First-principles data

- In2AlP3 (I-4m2): HSE lattice contribution to the a-axis thermal conductivity at 300 K (HSE06 + BTE) 40.48 W/m·K, lattice contribution to the thermal conductivity along b at 300 K (Boltzmann transport, HSE06 hybrid functional) 40.48 W/m·K, c-axis lattice thermal conductivity at 300 K from the Boltzmann transport equation with HSE06 28.60 W/m·K, mean free path above which phonons carry half of the heat at 300 K (Boltzmann transport, HSE06) 591.0 nm, orientation-averaged phonon thermal conductivity at 300 K excluding phonon-isotope scattering (BTE with the HSE06 hybrid functional) 36.62 W/m·K, relative contribution of four-phonon processes to the scattering of heat-carrying modes at 300 K, from the Boltzmann transport equation with HSE06 10.3 %
- O3-sodium cobalt oxide (R$\bar{3}$m): HSE lattice contribution to the a-axis thermal conductivity at 300 K (HSE06 + BTE) 51.79 W/m·K, lattice contribution to the thermal conductivity along b at 300 K (Boltzmann transport, HSE06 hybrid functional) 51.79 W/m·K, c-axis lattice thermal conductivity at 300 K from the Boltzmann transport equation with HSE06 14.87 W/m·K, mean free path above which phonons carry half of the heat at 300 K (Boltzmann transport, HSE06) 43.3 nm, orientation-averaged phonon thermal conductivity at 300 K excluding phonon-isotope scattering (BTE with the HSE06 hybrid functional) 39.51 W/m·K, relative contribution of four-phonon processes to the scattering of heat-carrying modes at 300 K, from the Boltzmann transport equation with HSE06 11.4 % [measured: thermal conductivity 37 W/(m K) (in the basal plane, 300 K)]
- CdGeAsP (I2$_{1}$2$_{1}$2$_{1}$): HSE lattice contribution to the a-axis thermal conductivity at 300 K (HSE06 + BTE) 9.47 W/m·K, lattice contribution to the thermal conductivity along b at 300 K (Boltzmann transport, HSE06 hybrid functional) 9.75 W/m·K, c-axis lattice thermal conductivity at 300 K from the Boltzmann transport equation with HSE06 8.88 W/m·K, mean free path above which phonons carry half of the heat at 300 K (Boltzmann transport, HSE06) 291.9 nm, orientation-averaged phonon thermal conductivity at 300 K excluding phonon-isotope scattering (BTE with the HSE06 hybrid functional) 9.55 W/m·K, relative contribution of four-phonon processes to the scattering of heat-carrying modes at 300 K, from the Boltzmann transport equation with HSE06 10.0 %
- Ca5Si2N6 (C2/c): HSE lattice contribution to the a-axis thermal conductivity at 300 K (HSE06 + BTE) 2.66 W/m·K, lattice contribution to the thermal conductivity along b at 300 K (Boltzmann transport, HSE06 hybrid functional) 2.14 W/m·K, c-axis lattice thermal conductivity at 300 K from the Boltzmann transport equation with HSE06 2.11 W/m·K, mean free path above which phonons carry half of the heat at 300 K (Boltzmann transport, HSE06) 3.3 nm, orientation-averaged phonon thermal conductivity at 300 K excluding phonon-isotope scattering (BTE with the HSE06 hybrid functional) 2.31 W/m·K, relative contribution of four-phonon processes to the scattering of heat-carrying modes at 300 K, from the Boltzmann transport equation with HSE06 18.8 %
- La2Be2O5 (C2/c): HSE lattice contribution to the a-axis thermal conductivity at 300 K (HSE06 + BTE) 2.39 W/m·K, lattice contribution to the thermal conductivity along b at 300 K (Boltzmann transport, HSE06 hybrid functional) 2.13 W/m·K, c-axis lattice thermal conductivity at 300 K from the Boltzmann transport equation with HSE06 2.28 W/m·K, mean free path above which phonons carry half of the heat at 300 K (Boltzmann transport, HSE06) 1.8 nm, orientation-averaged phonon thermal conductivity at 300 K excluding phonon-isotope scattering (BTE with the HSE06 hybrid functional) 2.27 W/m·K, relative contribution of four-phonon processes to the scattering of heat-carrying modes at 300 K, from the Boltzmann transport equation with HSE06 21.2 % [measured: thermal conductivity 0.047 W/(cm K) (monoclinic, single crystal)]
- BaGe$_{2}$P$_{2}$ (P4$_{2}$mc): HSE lattice contribution to the a-axis thermal conductivity at 300 K (HSE06 + BTE) 2.19 W/m·K, lattice contribution to the thermal conductivity along b at 300 K (Boltzmann transport, HSE06 hybrid functional) 2.19 W/m·K, c-axis lattice thermal conductivity at 300 K from the Boltzmann transport equation with HSE06 2.12 W/m·K, mean free path above which phonons carry half of the heat at 300 K (Boltzmann transport, HSE06) 63.9 nm, orientation-averaged phonon thermal conductivity at 300 K excluding phonon-isotope scattering (BTE with the HSE06 hybrid functional) 2.19 W/m·K, relative contribution of four-phonon processes to the scattering of heat-carrying modes at 300 K, from the Boltzmann transport equation with HSE06 8.7 %
- stannite CuZn$_{2}$GaSe$_{4}$: HSE lattice contribution to the a-axis thermal conductivity at 300 K (HSE06 + BTE) 8.12 W/m·K, lattice contribution to the thermal conductivity along b at 300 K (Boltzmann transport, HSE06 hybrid functional) 8.12 W/m·K, c-axis lattice thermal conductivity at 300 K from the Boltzmann transport equation with HSE06 9.21 W/m·K, mean free path above which phonons carry half of the heat at 300 K (Boltzmann transport, HSE06) 132.8 nm, orientation-averaged phonon thermal conductivity at 300 K excluding phonon-isotope scattering (BTE with the HSE06 hybrid functional) 8.62 W/m·K, relative contribution of four-phonon processes to the scattering of heat-carrying modes at 300 K, from the Boltzmann transport equation with HSE06 13.0 %
- AuAsO$_{4}$ (C2/c): HSE lattice contribution to the a-axis thermal conductivity at 300 K (HSE06 + BTE) 13.32 W/m·K, lattice contribution to the thermal conductivity along b at 300 K (Boltzmann transport, HSE06 hybrid functional) 5.18 W/m·K, c-axis lattice thermal conductivity at 300 K from the Boltzmann transport equation with HSE06 11.50 W/m·K, mean free path above which phonons carry half of the heat at 300 K (Boltzmann transport, HSE06) 49.7 nm, orientation-averaged phonon thermal conductivity at 300 K excluding phonon-isotope scattering (BTE with the HSE06 hybrid functional) 9.90 W/m·K, relative contribution of four-phonon processes to the scattering of heat-carrying modes at 300 K, from the Boltzmann transport equation with HSE06 30.4 %
- SrGa2Te4 (Cccm): HSE lattice contribution to the a-axis thermal conductivity at 300 K (HSE06 + BTE) 2.12 W/m·K, lattice contribution to the thermal conductivity along b at 300 K (Boltzmann transport, HSE06 hybrid functional) 1.01 W/m·K, c-axis lattice thermal conductivity at 300 K from the Boltzmann transport equation with HSE06 1.01 W/m·K, mean free path above which phonons carry half of the heat at 300 K (Boltzmann transport, HSE06) 17.8 nm, orientation-averaged phonon thermal conductivity at 300 K excluding phonon-isotope scattering (BTE with the HSE06 hybrid functional) 1.40 W/m·K, relative contribution of four-phonon processes to the scattering of heat-carrying modes at 300 K, from the Boltzmann transport equation with HSE06 9.0 %
- MnIrO$_{4}$ (I4$_{1}$md): HSE (remark: without scattering by spins) lattice contribution to the a-axis thermal conductivity at 300 K (HSE06 + BTE) 50.39 W/m·K, lattice contribution to the thermal conductivity along b at 300 K (Boltzmann transport, HSE06 hybrid functional) 50.39 W/m·K, c-axis lattice thermal conductivity at 300 K from the Boltzmann transport equation with HSE06 62.34 W/m·K, orientation-averaged phonon thermal conductivity at 300 K excluding phonon-isotope scattering (BTE with the HSE06 hybrid functional) 54.74 W/m·K, κ$_{ph}$ at 300 K along the most thermally conductive direction, from the BTE at the HSE06 level 62.34 W/m·K
- PbGa$_{4}$O$_{8}$ (C2/m): HSE lattice contribution to the a-axis thermal conductivity at 300 K (HSE06 + BTE) 6.06 W/m·K, lattice contribution to the thermal conductivity along b at 300 K (Boltzmann transport, HSE06 hybrid functional) 12.62 W/m·K, c-axis lattice thermal conductivity at 300 K from the Boltzmann transport equation with HSE06 8.04 W/m·K, mean free path above which phonons carry half of the heat at 300 K (Boltzmann transport, HSE06) 41.2 nm, orientation-averaged phonon thermal conductivity at 300 K excluding phonon-isotope scattering (BTE with the HSE06 hybrid functional) 8.89 W/m·K, relative contribution of four-phonon processes to the scattering of heat-carrying modes at 300 K, from the Boltzmann transport equation with HSE06 7.4 %
- schafarzikite-type NiSb$_{2}$O$_{4}$: HSE (remark: without scattering by spins) lattice contribution to the a-axis thermal conductivity at 300 K (HSE06 + BTE) 2.59 W/m·K, lattice contribution to the thermal conductivity along b at 300 K (Boltzmann transport, HSE06 hybrid functional) 2.59 W/m·K, c-axis lattice thermal conductivity at 300 K from the Boltzmann transport equation with HSE06 4.13 W/m·K, orientation-averaged phonon thermal conductivity at 300 K excluding phonon-isotope scattering (BTE with the HSE06 hybrid functional) 3.13 W/m·K, κ$_{ph}$ at 300 K along the most thermally conductive direction, from the BTE at the HSE06 level 4.13 W/m·K
- Cu$_{2}$In$_{2}$Se$_{3}$S (C2): HSE lattice contribution to the a-axis thermal conductivity at 300 K (HSE06 + BTE) 5.78 W/m·K, lattice contribution to the thermal conductivity along b at 300 K (Boltzmann transport, HSE06 hybrid functional) 5.39 W/m·K, c-axis lattice thermal conductivity at 300 K from the Boltzmann transport equation with HSE06 5.26 W/m·K, mean free path above which phonons carry half of the heat at 300 K (Boltzmann transport, HSE06) 208.5 nm, orientation-averaged phonon thermal conductivity at 300 K excluding phonon-isotope scattering (BTE with the HSE06 hybrid functional) 5.54 W/m·K, relative contribution of four-phonon processes to the scattering of heat-carrying modes at 300 K, from the Boltzmann transport equation with HSE06 17.2 %
- half-Heusler TiPtGe (F$\bar{4}$3m): HSE lattice contribution to the a-axis thermal conductivity at 300 K (HSE06 + BTE) 30.16 W/m·K, lattice contribution to the thermal conductivity along b at 300 K (Boltzmann transport, HSE06 hybrid functional) 30.16 W/m·K, c-axis lattice thermal conductivity at 300 K from the Boltzmann transport equation with HSE06 30.16 W/m·K, mean free path above which phonons carry half of the heat at 300 K (Boltzmann transport, HSE06) 145.7 nm, orientation-averaged phonon thermal conductivity at 300 K excluding phonon-isotope scattering (BTE with the HSE06 hybrid functional) 31.32 W/m·K, relative contribution of four-phonon processes to the scattering of heat-carrying modes at 300 K, from the Boltzmann transport equation with HSE06 2.6 %
- Li$_{3}$BiS$_{3}$ (R$\bar{3}$): HSE lattice contribution to the a-axis thermal conductivity at 300 K (HSE06 + BTE) 1.76 W/m·K, lattice contribution to the thermal conductivity along b at 300 K (Boltzmann transport, HSE06 hybrid functional) 1.76 W/m·K, c-axis lattice thermal conductivity at 300 K from the Boltzmann transport equation with HSE06 1.62 W/m·K, mean free path above which phonons carry half of the heat at 300 K (Boltzmann transport, HSE06) 33.1 nm, orientation-averaged phonon thermal conductivity at 300 K excluding phonon-isotope scattering (BTE with the HSE06 hybrid functional) 1.72 W/m·K, relative contribution of four-phonon processes to the scattering of heat-carrying modes at 300 K, from the Boltzmann transport equation with HSE06 10.0 %
- CaFe2O4-type strontium yttrium oxide: HSE lattice contribution to the a-axis thermal conductivity at 300 K (HSE06 + BTE) 2.77 W/m·K, lattice contribution to the thermal conductivity along b at 300 K (Boltzmann transport, HSE06 hybrid functional) 6.68 W/m·K, c-axis lattice thermal conductivity at 300 K from the Boltzmann transport equation with HSE06 2.60 W/m·K, mean free path above which phonons carry half of the heat at 300 K (Boltzmann transport, HSE06) 15.3 nm, orientation-averaged phonon thermal conductivity at 300 K excluding phonon-isotope scattering (BTE with the HSE06 hybrid functional) 4.03 W/m·K, relative contribution of four-phonon processes to the scattering of heat-carrying modes at 300 K, from the Boltzmann transport equation with HSE06 13.0 % [measured: thermal conductivity 7.6 W/(m K) (polycrystal, 300 K, 98.8% dense, laser flash)]